DFT results

B3InN4 [P-43m] | MACE-MPA-0 (machine-learned potential) (remark: without LO-TO splitting) | highest Γ-point phonon frequency: 1005 1/cm
CdTi2 [I4/mmm], biaxial ε∥ = +1.6%, (001) plane | DFT (r2SCAN) (remark: without LO-TO splitting) | highest Γ-point phonon frequency: 275 1/cm
rhombohedral KO3Nb [R3m] | DFT (PBEsol) (remark: without LO-TO splitting) | highest Γ-point phonon frequency: 566 1/cm [experimental value: highest zone-centre phonon = 600 cm⁻¹ (A1(TO) frequency)]
L12 Cu3Pt | SevenNet-l3i5 (machine-learned potential) (remark: without LO-TO splitting) | highest Γ-point phonon frequency: 225 1/cm
B2 RuAl [Pm-3m] | DFT (PBEsol) (remark: without LO-TO splitting) | highest Γ-point phonon frequency: 323 1/cm
Ca2N2Pb [I4/mmm] | PET-OMat-S (machine-learned potential) (remark: without LO-TO splitting) | highest Γ-point phonon frequency: 489 1/cm
gray tin (Sn) | AM05 (remark: without LO-TO splitting) | highest Γ-point phonon frequency: 181 1/cm [experimental value: Sn (diamond cubic (alpha-Sn), Fd-3m): highest zone-centre phonon = 198 cm⁻¹ (film, 300 K, Raman spectroscopy)]
tetragonal BaO2 [I4/mmm], biaxial ε∥ = +2.4%, (001) plane | SevenNet-0 (machine-learned potential) (remark: without LO-TO splitting) | highest Γ-point phonon frequency: 862 1/cm [experimental value: unstrained BaO2 (I4/mmm): highest zone-centre phonon = 843 cm⁻¹ (powder, Raman)]
InBN2 [P-4m2], -3% biaxial strain in the (001) plane, other dimensions held | DFT (PBEsol) (remark: without LO-TO splitting) | highest Γ-point phonon frequency: 936 1/cm
rocksalt CZr, P = 4 GPa | DFT (PBE) (remark: without LO-TO splitting) | highest Γ-point phonon frequency: 434 1/cm [experimental value: CZr (Fm-3m) at ambient pressure: zone-centre TO phonon = 13 THz (zone-centre optical mode, TO and LO not distinguished)]
B2 AuMg [Pm-3m], uniaxially strained by -0.8% along [001] | DFT (PBEsol) (remark: without LO-TO splitting) | highest Γ-point phonon frequency: 205 1/cm
WC-type TeZr | DFT (PBEsol) (remark: without LO-TO splitting) | highest Γ-point phonon frequency: 211 1/cm
2H-SZn | PET-OMat-S (machine-learned potential) (remark: without LO-TO splitting) | highest Γ-point phonon frequency: 323 1/cm [experimental value: SZn (F-43m): highest zone-centre phonon = 278 cm⁻¹ (at 16 K, by Raman scattering)]
MgO2Zn [P-6m2], uniaxially strained by +1% along [1-100] | rigid-ion Morse (force field) (remark: without LO-TO splitting) | highest Γ-point phonon frequency: 632 1/cm
HfSiW [I4mm] | DFT (PBEsol) (remark: without LO-TO splitting) | highest Γ-point phonon frequency: 321 1/cm
Sr2PI [R-3m] | DFT (PBEsol) (remark: without LO-TO splitting) | highest Γ-point phonon frequency: 225 1/cm